DFT results

crystal & symmetry & case & theory & remark & result & measured \\
\hline
rutile germanium dioxide & P4$_{2}$/mnm, no. 136 & at 12 GPa & TPSS & - & calculated bandgap 1.85 eV & GeO2 (rutile, P42/mnm) at ambient pressure: band gap = 4.68 eV (10 K, optical absorption) \\
monoclinic CdHg$_{2}$Te$_{3}$ & C2, no. 5 & - & PBE+D4 & doubtful & average electron effective mass 0.35 m_0 & - \\
tetragonal Rb$_{2}$AuInI$_{6}$ & P4/mmm, no. 123 & same cell size and shape as Cs$_{2}$AuInI$_{6}$ & PBE & - & DOS within ~0.2 eV of E$_{F}$ 0.116 states/eV per atom & - \\
YCrO3 & Pnma & +3% biaxial strain in the (001) plane & PBEsol & not the ground state & lattice parameter a 5.691 angstrom; b lattice parameter 7.715 angstrom; c lattice constant 5.044 angstrom; density ρ 5.665 g/cm³; avg. NN distance r$_{NN}$ 2.040 angstrom; shortest O nearest-neighbour distance 1.987 angstrom & YCrO3 (orthorhombically distorted perovskite, Pnma): a = 5.243, b = 5.524, c = 7.536 Å (single crystal, Pbnm setting, X-ray diffraction, on the paper's own axes); unstrained YCrO3 (Pnma): density = 5780 kg/m³ \\
monoclinic NbVO$_{5}$ & Cc, no. 9 & uniaxial [001] strain of +1.5% & PBE & doubtful & average electron effective mass 1.79 m_0 & - \\
trigonal ordered In$_{0.25}$Ga$_{0.25}$Al$_{0.5}$P & P3m1, no. 156 & - & LDA & - & density ρ 3.560 g/cm³; avg. NN distance r$_{NN}$ 2.371 angstrom; lattice parameter a 3.896 angstrom; c lattice constant 12.86 angstrom; average distance from the P site to its 4 nearest neighbors 2.396 angstrom & - \\
hexagonal MoPdGe & P$\bar{6}$2m, no. 189 & - & PBE & - & volume per atom 15.4 Å3/atom & - \\
trigonal ordered Cd$_{0.5}$Zn$_{0.5}$Se$_{0.5}$Te$_{0.5}$ & P3m1, no. 156 & uniaxial [11$\bar{2}$0] strain of +0.8% & PBEsol & - & mean transverse strain ε$_{trans}$ -0.270 % & - \\
L12 Ag$_{3}$Au & Pm$\bar{3}$m, no. 221 & - & EAM (force field) & - & lowest zone-centre optic mode frequency (negative when imaginary) 98.61 1/cm & - \\
monoclinic ordered Zr$_{0.5}$Hf$_{0.5}$Si & P2$_{1}$/m, no. 11 & - & PBEsol & - & DOS within ~0.2 eV of E$_{F}$ 0.247 states/eV per atom & - \\
V2WTiO8 & Pm & - & MACE-MPA-0 (machine-learned potential) & - & volume per atom 11.2 Å3/atom & - \\
monoclinic Ni$_{3}$Sn$_{2}$Bi$_{2}$ & C2/m, no. 12 & under biaxial strain of +3% in the (001) plane & WC & - & calculated bandgap 0.00 eV & - \\
Hg2MgZn3Se6 & Cm & - & PBE & - & enthalpy of formation -0.65 eV/atom & - \\
trigonal TaSi$_{2}$C$_{3}$ & P3m1, no. 156 & under biaxial strain of +0.5% in the (0001) plane & PBEsol & - & lattice parameter a 3.173 angstrom; c lattice constant 8.028 angstrom; density ρ 6.481 g/cm³; avg. NN distance r$_{NN}$ 1.935 angstrom; shortest Ta nearest-neighbour distance 2.041 angstrom; d$_{max}$ from Ta to its first coordination shell 2.151 angstrom & - \\
cubic La$_{5}$Ni$_{3}$In$_{2}$ & I2$_{1}$3, no. 199 & - & PBE & - & enthalpy of formation -0.36 eV/atom & - \\
SnO & - & sheet, +1.5% biaxial strain in its plane & LDA & - & calculated direct gap E$_{g}$,dir 2.663 eV & - \\
rhombohedral ordered ZnIn$_{0.5}$Ga$_{1.5}$O$_{4}$ & R$\bar{3}$m, no. 166 & same cell size and shape as Zn$_{2}$InAl$_{3}$O$_{8}$ & PBE & - & calculated direct gap E$_{g}$,dir 2.443 eV & - \\
rhombohedral zinc metasilicate & R32, no. 155 & - & MACE-MPA-0 (machine-learned potential) & - & stiffness matrix element C44 78.84 GPa; ν$_{VRH}$ 0.332; isotropic aggregate V$_{P}$ 7.758 km/s; polycrystalline shear wave velocity 3.894 km/s; Debye temperature from elastic wave velocities 621.0 K & - \\
cubic MnCrGe$_{2}$ & Fm$\bar{3}$m, no. 225 & - & PBE & - & magnetic moment 0.70 Bohr magnetons per atom & - \\
tetragonal Ca$_{3}$ZrTi$_{2}$O$_{9}$ & P4/mmm, no. 123 & - & PBEsol & - & enthalpy of formation -3.19 eV/atom & - \\
trigonal AuNiPdSn & P3m1, no. 156 & - & SevenNet-l3i5 (machine-learned potential) & - & enthalpy of formation -0.06 eV/atom & - \\
orthorhombic Ti$_{2}$N$_{2}$O & Cmc2$_{1}$, no. 36 & uniaxial [100] strain of -1% & PBE & - & volume per atom 16.7 Å3/atom & - \\
SnPtSe4 & - & sheet & PBEsol & - & calculated bandgap 0.79 eV & - \\
orthorhombic InB$_{2}$N$_{3}$ & Cmc2$_{1}$, no. 36 & under biaxial strain of +1.5% in the (100) plane & PBEsol & without LO-TO splitting & highest phonon wavenumber at q = 0 (without LO–TO splitting) 1004 1/cm & - \\